Calculated properties

1. FePtAl2 [P4/mmm]: SevenNet-0 (machine-learned potential) volume 13 A^3/atom
2. Al9 Cu4 Ir2 [#164]: DFT (PBEsol) volume 15 A^3/atom
3. Na2H4InO4Br [P4/nmm]: HSE06 hybrid DFT volume 14 A^3/atom
4. Hg1 Pb3 Te4 [#123], pressure: 6 GPa: GFN1-xTB (tight binding) volume 28 A^3/atom
5. ordered In0.6Ga0.4Sb [#5]: SevenNet-l3i5 (machine-learned potential) volume 34 A^3/atom
6. pavonite (AgBi3S5), under biaxial strain of +3% in the (100) plane: PET-MAD-S 1.6 (machine-learned potential) volume 26 A^3/atom; vs measured: unstrained AgBi3S5 (C2/m): volume = 24.46 Å³/atom (diffraction)
7. Ge1 Mg2 Se4 [#227]: r2SCAN meta-GGA volume 23 A^3/atom
8. C5 Si1 Sn2 [#25]: r2SCAN meta-GGA volume 13 A^3/atom
9. As2SSe2 [R-3m], +2.4% uniaxial strain along [11-20]: r²SCAN+D3(BJ) volume 22 A^3/atom
10. Ca1 Ge1 Pd3 [#74]: r²SCAN+rVV10 volume 18 A^3/atom
11. Co [#63], FM ordering: r2SCAN meta-GGA volume 11 A^3/atom; vs measured: Co (Fm-3m): volume = 11.13 Å³/atom (diffraction)
12. ordered CdSe0.8Te0.2 [#139]: MACE-MPA-0 (machine-learned potential) volume 25 A^3/atom
13. O6 Te1 W1 [#191]: r2SCAN meta-GGA volume 15 A^3/atom
14. Ge1 Pb6 Si5 [#156]: DFT (PBEsol) volume 30 A^3/atom
15. layered perovskite Sr2MoO4: r2SCAN meta-GGA volume 14 A^3/atom
16. PtLi8 [I4/mmm], -3.6% biaxial strain in the (001) plane: r2SCAN meta-GGA (remark: doubtful) volume 16 A^3/atom
17. Zr2TiS3Se3 [R3]: HSE06+D3 volume 23 A^3/atom
18. Pd1 Ru1 Sr2 Zn1 [#44]: SOGGA11 volume 25 A^3/atom
19. CsClF2 [P63/mmc]: r2SCAN meta-GGA volume 30 A^3/atom
20. In5BiTe9 [Cm]: r²SCAN+D3(BJ) volume 32 A^3/atom
21. Ir8 Ta1 [#139]: MACE-MPA-0 (machine-learned potential) volume 15 A^3/atom
22. Al3 C2 N1 Ti9 [#164], under biaxial strain of -1.2% in the (10-10) plane: DFT (PBEsol) volume 14 A^3/atom
23. As6 Ga2 Sb3 Sc1 [#156]: rev-vdW-DF2 volume 29 A^3/atom
24. Zr5Ni4Al [P4/m], +1.6% uniaxial strain along [110]: r2SCAN meta-GGA volume 17 A^3/atom
25. Ag2 Mn2 Ni1 O6 [#148]: r2SCAN meta-GGA (remark: not the ground state) volume 11 A^3/atom
26. Ca2Co2Cu [Immm]: HSE06 hybrid DFT (remark: doubtful) volume 21 A^3/atom
27. Sn3PbO8 [Pm], -1% biaxial strain in the (001) plane: DFT (PBEsol) volume 12 A^3/atom
28. D019 Ni3Sn: PET-MAD-S 1.6 (machine-learned potential) volume 13 A^3/atom; vs measured: volume = 12.89 Å³/atom (diffraction)
29. ordered YSc0.5Ga0.5N2 [#25]: DFT (PBEsol) volume 12 A^3/atom
30. brannerite-type CdV2O6 [C2/m]: DFT (PBEsol) volume 12 A^3/atom; vs measured: volume = 12.01 Å³/atom (diffraction)
31. Be2 C3 [#58]: HSE06 hybrid DFT volume 8 A^3/atom
32. Cu3 Pt4 [#146], under uniaxial strain of -0.5% in the [1-100] direction: MEAM (force field) volume 14 A^3/atom